Calculated properties

HfZr2N3 (P-3m1), Ti substituting for Hf, 1 in 4 by PET-OMat-S (machine-learned potential) → substitutional energy 0.32 eV
ilmenite-type ZnTiO3 (R-3), neutral Zn vacancy, 40-atom cell by r²SCAN → total magnetic moment per cell 2 μB, highest spin magnetic moment among all atomic sites 0.151 μB
Sr3CaPb2Ti2O12 (P-4) by GGA-PBEsol → volume per atom 13.0 A^3/atom
Cd3SSe2 (I-4m2) by r²SCAN → lattice constant a 4.283 angstrom, lattice parameter c 18.13 angstrom
BaSrPt2Sb6 (Amm2), (110) surface, 10.6 Å film by GGA-PBE → specific surface energy 0.25 J m⁻²
WSSe (P-6m2), substitutional Cl impurity at the S site (Cl(S)), site fraction 1/8 by r²SCAN → calculated widest band gap in the vicinity of the Fermi level 0.638 eV, calculated occupied-unoccupied gap 0.000 eV; vs experiment: WSSe (P3m1): optical gap = 1.89 eV (film, 1 layer, 4 K, reflectance contrast and photoluminescence)
Os3Sn15O14 (Cm), neutral Cu interstitial (Cu(i)), 32-atom cell, μi = μi(pure element) by GGA-PBEsol → energy of formation 2.29 eV
MnS (R-3m) by GGA-PBEsol → calculated widest band gap in the vicinity of the Fermi level 0.336 eV, calculated occupied-unoccupied gap 0.336 eV
Al5GaAs4Sb2 (Cm) by WC (remark: doubtful) → hole effective mass mh* harmonically averaged over directions 0.184 m_e
Co2NiSi6 (Immm) by GGA-PBEsol → formation energy -0.57 eV/atom
MgZn3O4 (P3m1) by DFT-LDA → calculated smallest direct gap 1.215 eV; vs experiment: Mg0.25Zn0.75O (alloy, wurtzite, P63mc): band gap = 3.8 eV (film, 300 K, optical absorption)
La2FeCoSi2 (P-4m2), Ga substituting for Si, 1 in 8 by PET-OMat-S (machine-learned potential) → substitutional energy 0.88 eV
TaGaP (P-62m), substitutional As impurity at the P site (As(P)) (next to 3 Ga and 6 Ta), 16.7% As doping by GGA-PBEsol → N(E) within ~0.4 eV of EF 0.481 states/eV per atom
MoSSe (P-3m1), sheet, 5 layers by vdW-DF-cx → calculated smallest direct gap 1.619 eV
SnS (Pnma), (010) surface, 4.0 Å film by GGA-PBEsol → average nearest-neighbor distance 2.551 angstrom, extent of the slab's atomic coordinates along the surface normal 1.944 angstrom, shortest interatomic distance 2.551 angstrom
L10 NiFe (P4/mmm), (110) surface, 7.1 Å film by GGA-PBE → magnetic moment per atom 1.74 Bohr magnetons per atom
Ti6CN5 (C2/m) by PET-OMat-S (machine-learned potential) → lowest optical phonon frequency at Γ (imaginary shown as negative) 182.8 cm⁻¹
MgPb3I8 (P2/m), freestanding sheet, 1 monolayer by PBE+D3(BJ) → conduction-band effective mass 0.29 m_e
HfO2 (Pca21), (010) surface, 15.1 Å film by HSE06@PBE → calculated band gap Eg 5.30 eV; vs experiment: bulk HfO2 (phase not stated): band gap = 5.8 eV (approximate)
kesterite-type CZGSe, substitutional Mn impurity at the Cu site (Mn(Cu)) (site 1 of 2), 25% Mn doping by DFT-LDA → lattice constant a 5.549 angstrom, lattice parameter c 11.01 angstrom, mean dopant–neighbour distance over the 4 closest atoms 2.392 angstrom, volumetric strain based on volume per atom 2.434 %
Zn2SeTe (P3m1), substitutional P impurity at the Te site (P(Te)), site fraction 1/9 by GGA-PBEsol → calculated widest band gap in the vicinity of the Fermi level 0.564 eV, calculated occupied-unoccupied gap 0.000 eV; vs experiment: undoped ZnSe0.5Te0.5 (alloy, F-43m): band gap = 2.3 eV
tantalum(IV) sulfide, neutral S vacancy (V(S)) in a sheet, 36-atom host supercell by WC → vacuum work function 5.73 eV
rock-salt LiCl (Fm-3m), (110) surface, 3.6 Å film by optB88-vdW → electron affinity χ 1.61 eV
InGa4AlSb6 (R3), neutral Sb vacancy (V(Sb)) (next to 4 Ga), 24-atom host supercell by GGA-PBE → calculated occupied-unoccupied gap 0.000 eV